{"formula": "FeSi4P4", "sg": "P1, triclinic", "case": "Ru_Fe, site fraction 1/4", "xc": "HSE06", "computed widest gap near the Fermi level [eV]": 1.985, "computed gap between filled and empty levels [eV]": 1.985, "experiment": "undoped FeSi4P4 (P1): band gap 1.18 eV (powder, diffuse reflectance)"}
{"formula": "wolframite-type GaTaO4", "case": "Re_Ta, site fraction 1/4", "xc": "optB88-vdW", "remark": "doubtful", "computed widest gap near the Fermi level [eV]": 1.937, "experiment": "undoped GaTaO4 (P2/c): band gap 4.61 eV (powder, diffuse reflectance)"}
{"formula": "Y3In3Ga2N8", "sg": "Pm, monoclinic", "case": "Y_In⁰ (site 1 of 3), 32 atoms per supercell", "xc": "revPBE0", "computed widest gap near the Fermi level [eV]": 2.685, "computed gap between filled and empty levels [eV]": 2.685}
{"formula": "Ag2Cr3TaS8", "sg": "R-3m, rhombohedral", "xc": "HSEsol", "computed widest gap near the Fermi level [eV]": 0.517, "computed gap between filled and empty levels [eV]": 0.517, "largest spin moment on one atom [μB]": 3.010}
{"formula": "Zn2SiO4-V", "sg": "Imma", "case": "S substituting for O (site 1 of 4), 1 in 16", "xc": "HSE06", "computed widest gap near the Fermi level [eV]": 3.478, "computed gap between filled and empty levels [eV]": 3.478, "experiment": "undoped Zn2SiO4 (willemite, R-3): band gap 5.4 eV"}
{"formula": "Cs2LiBi", "sg": "Cmcm", "xc": "r²SCAN+rVV10", "computed widest gap near the Fermi level [eV]": 0.996, "computed gap between filled and empty levels [eV]": 0.996}
{"formula": "Y2VO5", "sg": "C2/c, monoclinic", "case": "N_O (site 2 of 5), site fraction 1/20", "xc": "HISS", "computed widest gap near the Fermi level [eV]": 4.019, "computed gap between filled and empty levels [eV]": 4.019, "net spin moment of the cell [μB]": 3, "largest spin moment on one atom [μB]": 0.784}
{"formula": "wurtzite ZnSe", "sg": "P6_3mc, hexagonal", "case": "Pb_Zn, site fraction 1/18", "xc": "WC", "computed widest gap near the Fermi level [eV]": 0.792, "computed gap between filled and empty levels [eV]": 0.792, "experiment": "undoped ZnSe (wurtzite, P63mc): band gap 2.8 eV"}
{"formula": "Rb3TaS2Se2", "sg": "Fmm2, orthorhombic", "xc": "DD-r²SCANH", "computed widest gap near the Fermi level [eV]": 4.396, "computed gap between filled and empty levels [eV]": 4.396}
{"formula": "MgAlNO", "sg": "Pca21", "case": "Cu substituting for Mg, 1 in 8", "xc": "HSE06", "computed widest gap near the Fermi level [eV]": 2.242, "computed gap between filled and empty levels [eV]": 2.242, "net spin moment of the cell [μB]": 1, "largest spin moment on one atom [μB]": 0.679}
{"formula": "KLaTi2O6", "sg": "Imm2, orthorhombic", "xc": "DD-RSH-CAM", "computed widest gap near the Fermi level [eV]": 4.427, "computed gap between filled and empty levels [eV]": 4.427}
{"formula": "cubic ZnO2", "xc": "DD-r²SCANH", "computed widest gap near the Fermi level [eV]": 5.786, "computed gap between filled and empty levels [eV]": 5.786, "experiment": "ZnO2 (Pa-3): band gap 4.6 eV (nanostructure, optical absorption)"}
{"formula": "Mo2S3Se", "sg": "Pmc2_1, orthorhombic", "case": "Se_S⁰ (site 2 of 3), 24 atoms per supercell", "xc": "HSE06+D3(BJ)", "computed widest gap near the Fermi level [eV]": 1.340, "computed gap between filled and empty levels [eV]": 1.340, "experiment": "Mo2S3Se (alloy, P63/mmc): optical gap 1.79 eV (1 layer, photoluminescence)"}
{"formula": "Sc4InAlN6", "sg": "Pmm2, orthorhombic", "case": "Va_N⁰ (site 4 of 6), 48 atoms per supercell", "xc": "HSE06", "computed widest gap near the Fermi level [eV]": 0.987, "computed gap between filled and empty levels [eV]": 0.000}
{"formula": "Ga3Al5As6Sb2", "sg": "Cm, monoclinic", "case": "Te_Sb (next to 3 Al and 1 Ga), site fraction 1/6", "xc": "r2SCAN", "remark": "doubtful", "computed widest gap near the Fermi level [eV]": 0.580}
{"formula": "Ga3Al2PAs4", "sg": "Cm, monoclinic", "case": "Si_As (next to 1 Al and 3 Ga), site fraction 1/12", "xc": "HSE06", "computed widest gap near the Fermi level [eV]": 1.633, "computed gap between filled and empty levels [eV]": 0.000}
{"formula": "CsI2Br", "sg": "Pnma, orthorhombic", "xc": "evGW@r²SCAN", "computed widest gap near the Fermi level [eV]": 4.657, "computed gap between filled and empty levels [eV]": 4.657}
{"formula": "In15NiSe16", "sg": "P3m1, trigonal", "xc": "HSE06", "remark": "doubtful: the run may have ended in a false, metastable or unconverged electronic or spin state", "computed widest gap near the Fermi level [eV]": 0.256}
{"formula": "Li2YScSe4", "sg": "P2/m", "case": "neutral Li-on-Y antisite, 32-atom cell", "xc": "r²SCAN+D3(BJ)", "computed widest gap near the Fermi level [eV]": 1.708, "computed gap between filled and empty levels [eV]": 0.000}
{"formula": "HgInPSe", "sg": "R3m", "xc": "HSE06", "computed widest gap near the Fermi level [eV]": 0.594, "computed gap between filled and empty levels [eV]": 0.594}
{"formula": "InGa2Al5N8", "sg": "Pmm2, orthorhombic", "case": "Va_Al⁰ (site 3 of 4), 32 atoms per supercell", "xc": "PBEsol", "computed widest gap near the Fermi level [eV]": 2.647, "computed gap between filled and empty levels [eV]": 0.000}
{"formula": "AgMnBr3", "sg": "C2/m, monoclinic", "xc": "rev-vdW-DF2", "computed widest gap near the Fermi level [eV]": 1.258, "computed gap between filled and empty levels [eV]": 1.258}
{"formula": "Sn3PtS6Se2", "sg": "P3m1, trigonal", "case": "P_Se (next to 3 Pt), site fraction 1/6", "xc": "HSE06+D3(BJ)", "computed widest gap near the Fermi level [eV]": 0.417, "computed gap between filled and empty levels [eV]": 0.417, "net spin moment of the cell [μB]": 1, "largest spin moment on one atom [μB]": 0.275}
{"formula": "2H-CuAlO2", "case": "Se_Al, site fraction 1/8", "xc": "HISS", "computed widest gap near the Fermi level [eV]": 1.732, "computed gap between filled and empty levels [eV]": 1.732, "net spin moment of the cell [μB]": 1, "largest spin moment on one atom [μB]": 0.374}
{"formula": "K2PbO3", "sg": "Cmc2_1, orthorhombic", "case": "Sc_Pb, site fraction 1/6", "xc": "HISS", "computed widest gap near the Fermi level [eV]": 2.752, "computed gap between filled and empty levels [eV]": 2.752, "net spin moment of the cell [μB]": 1, "largest spin moment on one atom [μB]": 0.852}
{"formula": "Sr3Al2Hf3O12", "sg": "R3, rhombohedral", "xc": "HISS", "computed widest gap near the Fermi level [eV]": 6.659, "computed gap between filled and empty levels [eV]": 6.659}
{"formula": "SnGeSe2", "sg": "P2_1/c, monoclinic", "xc": "r²SCAN+rVV10", "computed widest gap near the Fermi level [eV]": 1.034, "computed gap between filled and empty levels [eV]": 1.034}
{"formula": "Y3NbO7", "sg": "C222_1, orthorhombic", "case": "Va_Y⁰ (7-fold site), 44 atoms per supercell", "xc": "HSE06", "remark": "doubtful", "computed widest gap near the Fermi level [eV]": 1.988}
{"formula": "Cd3Zn4Se7", "sg": "R3", "xc": "r²SCAN+D4", "computed widest gap near the Fermi level [eV]": 1.428, "computed gap between filled and empty levels [eV]": 1.428}
{"formula": "Al2S3", "sg": "I4_1md, tetragonal", "xc": "MGGAC", "computed widest gap near the Fermi level [eV]": 4.256, "computed gap between filled and empty levels [eV]": 4.256, "experiment": "Al2S3 (P61): band gap 4.1 eV"}
{"formula": "Ba2SrO3", "sg": "Fddd, orthorhombic", "case": "N_O (site 1 of 2), site fraction 1/12", "xc": "PBEsol", "remark": "doubtful", "computed widest gap near the Fermi level [eV]": 0.915}
{"formula": "Ti2Ni2GeSi", "sg": "R3m, rhombohedral", "xc": "HSE06", "computed widest gap near the Fermi level [eV]": 0.933, "computed gap between filled and empty levels [eV]": 0.933}